Simulation summary

We ran DFT-PBEsol on orthorhombic IrRh$_{2}$Al$_{3}$ [Cmmm, No. 65] and found that its bulk modulus B$_{0}$ is 224 GPa.
When cubic TaMn$_{4}$Ru [F$\bar{4}$3m, No. 216] (-2% (111) biaxial strain) is calculated with DFT-HSE06, the lowest optical phonon frequency at Γ (imaginary shown as negative) is 149.8 cm⁻¹.
We ran DFT (LDA) on orthorhombic SrPb$_{4}$Se$_{5}$ [Immm, No. 71] and found that its directional harmonic mean hole mass ⟨1/m$_{h}$*⟩⁻¹ is 0.157 m_e.
When orthorhombic YCuAg [Cmcm, No. 63] is calculated with DFT-r2SCAN, the D$_{calc}$ is 7.336 g cm⁻³, the mean nearest-neighbour distance is 2.793 angstrom, the lattice constant a is 4.289 angstrom, the lattice constant b is 9.768 angstrom, the length of lattice vector c is 5.626 angstrom and the average Cu-site bond length (9 nearest neighbors) is 2.850 angstrom.
When MnRhPtSn [F-43m] is calculated with r2SCAN-L, the average volume per atom is 16.1 Å³/atom.
We ran DFT-PBEsol on ZrCr5Ga2 [P-4m2] and found that its average volume per atom is 13.1 Å³/atom.
We ran DFT-PBEsol on tetragonal ordered CsBa$_{0.25}$Sr$_{0.75}$Bi [I$\bar{4}$2m, No. 121] (remark: without LO-TO splitting) and found that its highest optical phonon frequency at Γ is 132 cm⁻¹.
We ran DFT (LDA) on trigonal Co$_{4}$S$_{3}$OCl$_{4}$ [P3m1, No. 156] and found that its effective mass of electrons is 1.64 m_e.
We ran BLYP on rhombohedral FeRhF$_{6}$ [R$\bar{3}$, No. 148] (remark: doubtful) and found that its directional harmonic mean hole mass ⟨1/m$_{h}$*⟩⁻¹ is 4.118 m_e.
We ran PBEsol on HSE06 bands + SOC on cubic ZrPtGe [F$\bar{4}$3m, No. 216] and found that its orientation-averaged electron mobility at 300 K is 65.54 cm²/Vs and its Tr(μ$_{h}$)/3 at T = 300 K is 180.7 cm²/Vs.
We ran mBEEF on orthorhombic IrPtCu$_{2}$Al$_{4}$ [Cmm2, No. 35] and found that its near-Fermi-level density of states (DOS, window half-width ≈ 0.2 eV) is 0.266 states/eV per atom.
When rhombohedral BaHfP$_{2}$ [R$\bar{3}$m, No. 166] is calculated with vdW-DF-C09, the calculated energy gap is 0.00 eV.
We ran DFT-HSE06 on orthorhombic Mo$_{2}$IrNi [Pmmm, No. 47] and found that its calculated energy gap is 0.00 eV.
When monoclinic Sc$_{5}$Pd [C2/m, No. 12] is calculated with DFT-r2SCAN, the D$_{calc}$ is 4.077 g cm⁻³, the mean nearest-neighbour distance is 2.874 angstrom, the lattice constant a is 11.18 angstrom, the lattice constant b is 3.404 angstrom, the length of lattice vector c is 7.609 angstrom and the interaxial angle β in the conventional cell is 111.3 degrees.
We ran DFT-PBEsol on trigonal SnHgS$_{2}$ [P$\bar{3}$m1, No. 164] (remark: without LO-TO splitting) and found that its highest optical phonon frequency at Γ is 340 cm⁻¹.
When tetragonal WPtAg [P4/nmm, No. 129] (-2.4% (001) biaxial strain) is calculated with DFT-PBEsol, the near-Fermi-level density of states (DOS, window half-width ≈ 0.2 eV) is 0.480 states/eV per atom, the strain energy E$_{s}$ is 23.59 meV/atom and the mean in-plane stress (negative in compression) is -9.526 GPa.
When orthorhombic ScGaTe$_{3}$ [Cmc2$_{1}$, No. 36] is calculated with r2SCAN+rVV10, the formation energy is -0.91 eV per atom.
We ran rSCAN on trigonal NaLiHfF$_{6}$ [P312, No. 149] and found that its calculated E$_{g}$ (direct) is 8.442 eV.
When Ni2Sn [Fd-3m] is calculated with DFT-HSE06 (remark: without LO-TO splitting), the highest optical phonon frequency at Γ is 340 cm⁻¹.
When BN (h-BN, P63/mmc) is measured, the band gap is 5.9 eV (approximate). When BN [Fmm2] is calculated with evGW0@r2SCAN, the calculated energy gap is 5.33 eV.
We ran BEEF-vdW on orthorhombic AgHg$_{2}$InSe$_{2}$S$_{2}$ [Fmm2, No. 42] and found that its average volume per atom is 28.8 Å³/atom.
We ran HSEsol+SOC on Ga2Al4N5P [P3m1] (+0.75% biaxial strain in the (11-20) plane) and found that its average volume per atom is 11.9 Å³/atom.
When rhombohedral MnCo$_{4}$Ga$_{3}$ [R$\bar{3}$m, No. 166] is calculated with r2SCAN+rVV10, the formation energy is -0.25 eV per atom.
When Ta3P5 [Cmcm] (+3% biaxial strain in the (010) plane) is calculated with DFT-PBEsol (remark: doubtful: it relaxed to a cell whose proportions differ from the given one's by over 8%), the near-Fermi-level density of states (DOS, window half-width ≈ 0.4 eV) is 0.438 states/eV per atom, the strain energy E$_{s}$ is 18.73 meV/atom and the mean in-plane stress (negative in compression) is 5.581 GPa.
We ran PBE0 on trigonal Ba$_{3}$SSe$_{2}$ [P$\bar{3}$m1, No. 164] (in the Pb$_{3}$SSe$_{2}$ lattice) and found that its calculated energy gap is 2.99 eV.
When AgCu2Sn2 [P-6m2] is calculated with DFT-PBEsol (remark: without LO-TO splitting), the highest optical phonon frequency at Γ is 208 cm⁻¹.
In the lab, YNbO4 (monoclinic fergusonite, C2/c) at ambient pressure shows a band gap of 4.55 eV (powder, UV-vis diffuse reflectance). When monoclinic YNbO$_{4}$ [P2/c, No. 13] (at a pressure of 5 GPa) is calculated with DFT-PBEsol, the calculated energy gap is 3.42 eV.
When tetragonal V$_{3}$Te$_{2}$ [I4/mmm, No. 139] is calculated with r2SCAN+rVV10, the near-Fermi-level density of states (DOS, window half-width ≈ 0.2 eV) is 0.739 states/eV per atom.
We ran DFT-r2SCAN on tetragonal MnCo$_{2}$Ga$_{3}$ [P4/mmm, No. 123] (-1.2% (110) biaxial strain) and found that its lattice constant a is 2.783 angstrom, its length of lattice vector c is 9.406 angstrom, its D$_{calc}$ is 8.708 g cm⁻³, its mean nearest-neighbour distance is 2.471 angstrom, its minimum distance from Mn to its nearest neighbors is 2.625 angstrom and its d$_{max}$ from Mn to its first coordination shell is 2.783 angstrom.
We ran DFT-r2SCAN on tetragonal YZrC$_{2}$ [P4/mmm, No. 123] and found that its average volume per atom is 14.5 Å³/atom.
When tetragonal TaRhPtPd [I$\bar{4}$m2, No. 119] is calculated with SevenNet-0 (machine-learned potential), the bulk modulus B$_{0}$ is 234 GPa.
We ran DFT-PBEsol on tetragonal TaRh$_{2}$Zn [P4/mmm, No. 123] and found that its lowest optical phonon frequency at Γ (imaginary shown as negative) is 119.2 cm⁻¹.